r²SCAN+rVV10 gives W2TiMoS8 [P3m1] (-1.6% equibiaxial strain in (0001)) an a-axis lattice constant of 3.157 angstrom, a unit-cell edge length c of 24.87 angstrom, a theoretical density of 5.940 g/cm³, a mean nearest-neighbor separation of 2.399 angstrom, a shortest W–X distance (X in the first shell) of 2.404 angstrom and a maximum first-shell bond length around tungsten of 2.405 angstrom. r2SCAN gives MgCdZn2S4 [R3m] (+1.5% equibiaxial strain in (0001)) an a-axis lattice constant of 3.996 angstrom, a unit-cell edge length c of 38.43 angstrom, a theoretical density of 3.709 g/cm³, a mean nearest-neighbor separation of 2.386 angstrom, a shortest Zn–X distance (X in the first shell) of 2.329 angstrom and a maximum first-shell bond length around zinc of 2.410 angstrom. r2SCAN predicts that Ta3NbRu4 [I4/mmm] (-1.6% uniaxial strain parallel to [110]) has an a-axis lattice constant of 4.282 angstrom, a unit-cell edge length c of 13.74 angstrom, a theoretical density of 13.71 g/cm³, a mean nearest-neighbor separation of 2.708 angstrom, a shortest Ta–X distance (X in the first shell) of 2.672 angstrom and a maximum first-shell bond length around tantalum of 3.431 angstrom. As measured, MnSe (P-3m1) has a = 4.3 Å (film, 1 layer, low-temperature STM). As measured, unstrained MnSe (α, NaCl type, Fm-3m) has a density of 5.456 g/cm³ (X-ray lattice constant). r²SCAN+rVV10 predicts that MnSe [P-3m1] (+2% biaxial strain in the (0001) plane) has an a-axis lattice constant of 4.300 angstrom, a unit-cell edge length c of 6.188 angstrom, a theoretical density of 4.489 g/cm³, a mean nearest-neighbor separation of 2.546 angstrom, a shortest Mn–X distance (X in the first shell) of 2.546 angstrom and a maximum first-shell bond length around manganese of 3.131 angstrom. Experiment gives NiTe (NiAs type, P63/mmc) a density of 8.5 g/cm³ (X-ray density, X-ray powder diffraction). r2SCAN predicts that NiTe (nickel(II) telluride) [I4/m] has an a-axis lattice constant of 9.201 angstrom, a unit-cell edge length c of 3.783 angstrom, a theoretical density of 7.727 g/cm³ and a mean nearest-neighbor separation of 2.548 angstrom. r2SCAN gives Mg2Ge2P3As [C2] (67% unlike-species pairs, P1 ordering) an a-axis lattice constant of 12.20 angstrom, a unit-cell parameter b of 5.834 angstrom, a unit-cell edge length c of 5.794 angstrom, a theoretical density of 3.312 g/cm³ and a mean nearest-neighbor separation of 2.396 angstrom. Measurements on C5H4N2O2 (P21/m) find a = 6.008, b = 6.352, c = 7.483 Å (single crystal, 293 K, single-crystal X-ray diffraction, on the paper's own axes). HSE06+D3 predicts that C5H4N2O2 [P21/m] has an a-axis lattice constant of 5.986 angstrom, a unit-cell parameter b of 6.210 angstrom, a unit-cell edge length c of 7.434 angstrom, a theoretical density of 1.611 g/cm³, a mean nearest-neighbor separation of 1.152 angstrom and a β (conventional cell) of 112.2 deg. r2SCAN gives BaAl2SnO6 [P21/c] (external pressure of 2.5 GPa) an a-axis lattice constant of 5.386 angstrom, a unit-cell parameter b of 5.122 angstrom, a unit-cell edge length c of 10.46 angstrom, a theoretical density of 5.173 g/cm³, a mean nearest-neighbor separation of 1.855 angstrom and an average nearest-neighbor distance at the 6-coordinate Sn site of 2.086 angstrom. r2SCAN gives CaSc2Pt3 [P4/mmm] (-1.5% uniaxial strain parallel to [001]) an a-axis lattice constant of 3.338 angstrom, a unit-cell edge length c of 10.14 angstrom, a theoretical density of 10.51 g/cm³, a mean nearest-neighbor separation of 2.833 angstrom, a shortest Pt–X distance (X in the first shell) of 2.757 angstrom and a maximum first-shell bond length around platinum of 3.338 angstrom. As measured, BiVO4 (I41/amd) has a = 7.303, c = 6.584 Å (diffraction) and a density of 6.25 g/cm³ (dreyerite, X-ray). r2SCAN gives dreyerite (bismuth vanadate) an a-axis lattice constant of 7.309 angstrom, a unit-cell edge length c of 6.454 angstrom, a theoretical density of 6.240 g/cm³, a mean nearest-neighbor separation of 1.829 angstrom, a shortest Bi–X distance (X in the first shell) of 2.386 angstrom and a maximum first-shell bond length around bismuth of 2.512 angstrom. r2SCAN predicts that TiMo2SiN2 [P4mm] has an a-axis lattice constant of 2.850 angstrom, a unit-cell edge length c of 8.919 angstrom, a theoretical density of 6.782 g/cm³ and a mean nearest-neighbor separation of 2.221 angstrom. HSE06 gives TaVP2O10 [P4mm] (external pressure of 4 GPa) an a-axis lattice constant of 6.243 angstrom, a unit-cell edge length c of 4.040 angstrom, a theoretical density of 4.787 g/cm³, a mean nearest-neighbor separation of 1.563 angstrom, a shortest O–X distance (X in the first shell) of 1.509 angstrom and a maximum first-shell bond length around oxygen of 1.796 angstrom. r2SCAN gives Zr3VIn2C2 [P3m1] an a-axis lattice constant of 3.291 angstrom, a unit-cell edge length c of 14.61 angstrom, a theoretical density of 7.006 g/cm³ and a mean nearest-neighbor separation of 2.435 angstrom. r2SCAN gives Ca8Pd5AuZn2 [Fmm2] (33% unlike-species pairs, Fmm2 ordering) an a-axis lattice constant of 8.141 angstrom, a unit-cell parameter b of 8.772 angstrom, a unit-cell edge length c of 21.80 angstrom, a theoretical density of 5.037 g/cm³ and a mean nearest-neighbor separation of 2.847 angstrom. As measured, unstrained TiPd3 (Pm-3m) has a = 3.82 Å (diffraction). r2SCAN gives L12 TiPd3 [Pm-3m] (+1.2% equibiaxial strain in (111)) an a-axis lattice constant of 3.914 angstrom, a theoretical density of 10.17 g/cm³, a mean nearest-neighbor separation of 2.749 angstrom, a shortest Pd–X distance (X in the first shell) of 2.749 angstrom, a maximum first-shell bond length around palladium of 2.786 angstrom and a strain component in the direction normal to (111) of -0.791 %. r2SCAN predicts that RuPt2NiAl4 [Cmmm] (-1% biaxial strain in the (010) plane) has an a-axis lattice constant of 5.681 angstrom, a unit-cell parameter b of 12.32 angstrom, a unit-cell edge length c of 3.040 angstrom, a theoretical density of 10.27 g/cm³, a mean nearest-neighbor separation of 2.547 angstrom and a shortest Ru–X distance (X in the first shell) of 2.543 angstrom. Experimentally, Ar (fcc, Fm-3m) at ambient pressure has a = 5.316 Å (below -189.35 C). Experimentally, Ar (solid, Fm-3m) at ambient pressure has a density of 1.67 g/cm³. HSE06+D3 gives fcc Ar [Fm-3m] (at 2 GPa) an a-axis lattice constant of 4.978 angstrom, a theoretical density of 2.151 g/cm³, a mean nearest-neighbor separation of 3.520 angstrom, a shortest Ar–X distance (X in the first shell) of 3.520 angstrom, a maximum first-shell bond length around argon of 3.520 angstrom and a (V − V0)/V0 of -27.70 %. r2SCAN predicts that Pd8TeSe [C2] (+2% equibiaxial strain in (001)) has an a-axis lattice constant of 9.990 angstrom, a unit-cell parameter b of 5.012 angstrom, a unit-cell edge length c of 8.051 angstrom, a theoretical density of 10.83 g/cm³, a mean nearest-neighbor separation of 2.569 angstrom and a shortest Se–X distance (X in the first shell) of 2.439 angstrom. PBEsol gives Hf3V2C4N [R3m] an a-axis lattice constant of 3.143 angstrom, a unit-cell edge length c of 37.65 angstrom, a theoretical density of 10.81 g/cm³ and a mean nearest-neighbor separation of 2.185 angstrom. r2SCAN predicts that Y2Ni8SiGe [Immm] (+2% biaxial strain in the (001) plane) has an a-axis lattice constant of 5.119 angstrom, a unit-cell parameter b of 8.047 angstrom, a unit-cell edge length c of 8.076 angstrom, a theoretical density of 7.468 g/cm³, a mean nearest-neighbor separation of 2.432 angstrom and a shortest Ni–X distance (X in the first shell) of 2.354 angstrom. rVV10 predicts that C14H24N2NiO15P4 [C2/c] has an a-axis lattice constant of 18.84 angstrom, a unit-cell parameter b of 17.62 angstrom, a unit-cell edge length c of 7.242 angstrom, a theoretical density of 1.894 g/cm³, a mean nearest-neighbor separation of 1.182 angstrom and a β (conventional cell) of 110.3 deg. HSE06+D3 predicts that PN2Cl5 [P1] has an a-axis lattice constant of 6.100 angstrom, a unit-cell parameter b of 6.182 angstrom, a unit-cell edge length c of 6.517 angstrom, a theoretical density of 1.698 g/cm³, a mean nearest-neighbor separation of 1.812 angstrom and a shortest N–X distance (X in the first shell) of 1.102 angstrom. r2SCAN gives Mg2SiGeO6 [P1] (+1.5% uniaxial strain parallel to [001]) an a-axis lattice constant of 2.893 angstrom, a unit-cell parameter b of 5.926 angstrom, a unit-cell edge length c of 6.526 angstrom, a theoretical density of 3.829 g/cm³, a mean nearest-neighbor separation of 1.770 angstrom and a shortest Mg–X distance (X in the first shell) of 1.822 angstrom. When C4H6N2S2Sn (Pmmn) is measured, a = 7.769, b = 9.654, c = 5.569 Å (174 K, diffraction, on the paper's own axes). HSE06+D3 gives C4H6N2S2Sn [Pmmn] (at 3 GPa) an a-axis lattice constant of 7.315 angstrom, a unit-cell parameter b of 9.086 angstrom, a unit-cell edge length c of 5.411 angstrom, a theoretical density of 2.447 g/cm³, a mean nearest-neighbor separation of 1.242 angstrom and a shortest S–X distance (X in the first shell) of 1.590 angstrom.